Simulation summary

CSi7 [P-4m2] / HSE06 / calculated energy band gap: 0.4 eV
ZnSiPSb [Pmm2] / PBEsol / calculated energy band gap: 0.0 eV
MgSn₂GeO₄ [Cm] / HSE06@PBE / calculated energy band gap: 2.4 eV
Cs₃As (cesium arsenide) [Fm3̄m], at 2 gigapascals / GW (G0W0@LDA) / calculated energy band gap: 1.2 eV
FeCl₂ (ferrous chloride), sheet, using the MgCl₂ cell parameters / HSE06 (remark: doubtful: the run may have ended in a false, metastable or unconverged electronic or spin state) / calculated energy band gap: 0.0 eV
BAs (boron arsenide) [P6̄m2] / PBE0@PBE / calculated energy band gap: 1.5 eV; vs experiment: BAs (zincblende, F-43m): band gap = 1.82 eV
MoP (molybdenum phosphide) [P6₃/mmc], +3% uniaxial deformation along [11̄00], cell otherwise fixed / PBEsol / calculated energy band gap: 0.0 eV; vs experiment: unstrained MoP (P-6m2): band gap = 0 eV (a metal, no gap)
HfTiGe2Si2 [F222] / SCAN / calculated energy band gap: 0.0 eV
ordered GeS₀.₂₅Se₀.₇₅ [Pm], biaxially strained by -1% in the (001) plane / HSE06@PBE / calculated energy band gap: 1.1 eV; vs experiment: GeS0.25Se0.75 (alloy, Pnma): band gap = 1.27 eV (nanostructure, diffuse reflectance)
Ga₆P₅As [P3m1] / PBEsol+D3 / calculated energy band gap: 1.0 eV
TiAl (titanium aluminide) [Pmm2] / PBE / calculated energy band gap: 0.0 eV; vs experiment: TiAl (phase not stated): band gap = 0 eV (metallic, no gap)
MnS (manganese sulfide) [R3̄m], +1.6% uniaxial deformation along [0001], cell otherwise fixed / WC / calculated energy band gap: 0.6 eV
Ti₃AlB₂ [P6₃/mmc] / optB88-vdW / calculated energy band gap: 0.0 eV
Y₂CuGa₈ [P4/mmm], uniaxial strain ε = +0.5% along [100] / PBE / calculated energy band gap: 0.0 eV
zinc-blende CdTe [F-43m], -1.6% uniaxial strain along [001] / PW91 / calculated energy band gap: 0.6 eV; vs experiment: unstrained CdTe (F-43m): band gap = 1.5 eV (bulk)
In3P2As [P3m1], P3m1 order with 33% unlike pairs / PBE0@PBE / calculated energy band gap: 1.7 eV